We ran derived from AMSET without the carriers' screening of phonons (r²SCAN's bands fitted to HSE06's, with spin-orbit coupling), and from the phonons' Boltzmann equation (r²SCAN) on monoclinic Cu<sub>2</sub>SiS<sub>3</sub> and found that its p-type zT_max at 600 K with κ<sub>lat</sub> extrapolated from 300 K is 0.447.
We ran r²SCAN on ZnFe<sub>8</sub> (I4/mmm, tetragonal) and found that its net magnetic moment μ is 2.3 μ_B/atom.
When NaScTe2 (R-3m) is calculated with PBEsol, with the gap widened to HSE06's, the optical dielectric constant ε<sub>∞</sub> with the gap opened to match HSE06 is 7.9 and the static relative permittivity ε<sub>r</sub> with the bandgap opened to match HSE06 is 19.0.
We ran r²SCAN+rVV10 on NbICl<sub>3</sub> (Immm, orthorhombic) and found that its volume is 28 Å3/atom.
When Y<sub>3</sub>Gd<sub>5</sub>O<sub>12</sub> (I2<sub>1</sub>2<sub>1</sub>2<sub>1</sub>, orthorhombic) is calculated with r²SCAN, the min ω<sub>opt</sub>(Γ) is 95 1/cm.
When the (110) surface of Sr3Hg2 (P4/mbm) is calculated with r²SCAN, the surface energy σ is 0.5 J m-2.
We ran HSE06 on Hg2GeSe4 (I-4) (carriers: holes) and found that its smallest eigenvalue of the HSE06 hole effective mass tensor is 0.61 mₑ, its largest principal hole effective mass (HSE06) is 0.78 mₑ, its assured m*<sub>DOS</sub>,h (HSE06) is 0.61 mₑ, its valence-band N<sub>v</sub>*K* at the HSE06 level is 0.9, its assured N<sub>v</sub>*K* for holes (HSE06) is 0.9 and its smallest HSE06 direct gap between the top two valence bands near the band edge is 0.05 eV.
When Sr2PbO4 (Cmce) is calculated with HSE06, the calculated VBM–CBM gap is 2.7 eV. In experiments on Sr2PbO4 (orthorhombic Pbam), the band gap is 1.75 eV (powder, 300 K, UV-Vis diffuse reflectance).
When Cd2SnSiN4 (Pmn21) is calculated with Kwant, on bands from HSE06 with spin-orbit coupling, the tunnel diode peak current density J<sub>P</sub> is -0.59 log₁₀ of A/cm², the zero-bias specific tunnel resistance is -1.1 log₁₀ of Ω cm² and the tunnelling current density under 0.3 V reverse bias is 3.4 log₁₀ of A/cm².
When Bi<sub>2</sub>AuNi (P-3m1, trigonal) is calculated with the Boltzmann equation for a metal (r²SCAN, scaled by Ziman's formula, with PBEsol's spin-orbit correction), the phonon-limited resistivity at 77 K from the Ziman formula (r2SCAN, including any spin-orbit correction) is 4.45 micro-ohm cm.
We ran r²SCAN+rVV10 on a (110) slab of In<sub>2</sub>Ba<sub>2</sub>Se<sub>5</sub> (Pbca, orthorhombic) and found that its surface energy σ is 0.6 J m-2.
We ran HSE06 on TlYTe4 (P4/nbm) and found that its calculated VBM–CBM gap is 0.5 eV.
When MnCa<sub>4</sub>S<sub>5</sub> (I-4, tetragonal) is calculated with r²SCAN+rVV10 (remark: the magnetic order is undecided), the net magnetic moment μ is 0.5 μ_B/atom.
When SnGaAgS<sub>4</sub> (I-4, tetragonal) is calculated with r²SCAN+rVV10, the κ<sub>lat</sub> along the a axis at room temperature from the phonon Boltzmann equation in r2SCAN is 2.56 W/(m K), the κ<sub>ph</sub>(300 K) parallel to b from the Peierls–Boltzmann equation at the r²SCAN level is 2.56 W/(m K), the lattice contribution to the c-axis thermal conductivity at room temperature from Boltzmann transport theory at the r2SCAN level is 2.63 W/(m K), the phonon mean free path at which the normalized cumulative κ<sub>L</sub> reaches 0.5 (BTE with r2SCAN, T = 300 K) is 48.7 nm, the κ<sub>L</sub> (avg., isotopically pure, 300 K, r2SCAN-BTE) is 2.61 W/(m K) and the four-phonon contribution to the total scattering rate of heat-carrying phonons at room temperature (BTE, r2SCAN) is 24.4 %.
We ran Ziman's formula (on r²SCAN's electron-phonon coupling, with PBEsol's spin-orbit correction) on Pt<sub>2</sub>Rh<sub>5</sub> (C2/m, monoclinic) (spin-orbit: if heavy) and found that its temperature coefficient of the phonon-limited resistivity at room temperature (r2SCAN, with any spin-orbit correction) is 0.364 % per K.
When BiGdSr<sub>2</sub>O<sub>6</sub> (P2<sub>1</sub>/c, monoclinic) is calculated with r²SCAN, the calculated VBM–CBM gap is 2.5 eV.
When ternesite (Ca<sub>5</sub>Si<sub>2</sub>O<sub>12</sub>S) is calculated with HSE06, the calculated VBM–CBM gap is 6.2 eV.
We ran r²SCAN on SnPdY (Pnma, orthorhombic) and found that its G is 42 GPa and its Young's modulus (Y) is 111 GPa.
We ran phonons at Γ and the response to a field (r²SCAN) on Zn2GeS4 (I-42m) and found that its static permittivity entered in the AMSET transport calculation is 8.3 and its polar phonon effective energy ħω_eff is 35 meV.
We ran Boltzmann equation in r²SCAN, with Mg's mass set to 65.4 on ZnMg<sub>4</sub>Se<sub>5</sub> (R3m, rhombohedral) (temperature: 300, mass of: Mg, mass: 65.4) and found that its relative coherence contribution to the lattice thermal conductivity at room temperature (BTE, r2SCAN, one element's mass changed) is 1.48 %, its four-phonon scattering fraction for heat-carrying modes at room temperature from the Boltzmann transport equation with r2SCAN and an altered atomic mass for one element is 13.5 %, its mean free path above which phonons carry half of the heat at room temperature (Boltzmann transport equation, r²SCAN, altered mass for one element) is 62.4 nm, its lattice thermal conductivity along the a axis at room temperature from the Boltzmann transport equation in r2SCAN with the atomic mass of one element changed is 12.96 W/(m K), its κ<sub>L</sub> along b at room temperature (r2SCAN, phonon BTE, modified mass for one element) is 12.96 W/(m K) and its r²SCAN Boltzmann transport lattice thermal conductivity κ<sub>lat</sub> along c at room temperature with an artificial mass for one element is 10.34 W/(m K).
When Mg4MnTe4Se (I-4) is calculated with HSE06, the calculated VBM–CBM gap is 3.2 eV.
When Cd<sub>2</sub>MgTe<sub>3</sub> (Imm2, orthorhombic) is calculated with at 0 K, r²SCAN+rVV10, the largest component of the clamped Pockels tensor is 5.16 pm/V, the maximum clamped electro-optic figure of merit n³r is 84.9 pm/V and the best-direction ratio of clamped n³r to the dielectric constant along the field is 9.23 pm/V.
We ran LDA on Co<sub>3</sub>Si (P6<sub>3</sub>/mmc, hexagonal) and found that its formation enthalpy is -0.4 eV atom⁻¹.
When TiHf<sub>2</sub>C<sub>2</sub> (C2/m, monoclinic) is calculated with r²SCAN, harmonic, the maximum phonon wavenumber at the r2SCAN level is 656 1/cm, the DFT (r2SCAN) frequency of the lowest-lying period-doubling lattice mode (imaginary taken as negative) is 71 1/cm, the first phonon band gap edge ratio from r2SCAN (upper/lower, 1 when there is no gap) is 1.06 and the harmonic vibrational heat capacity per unit volume at 298 K calculated with r2SCAN is 2.308 MJ/(m³·K).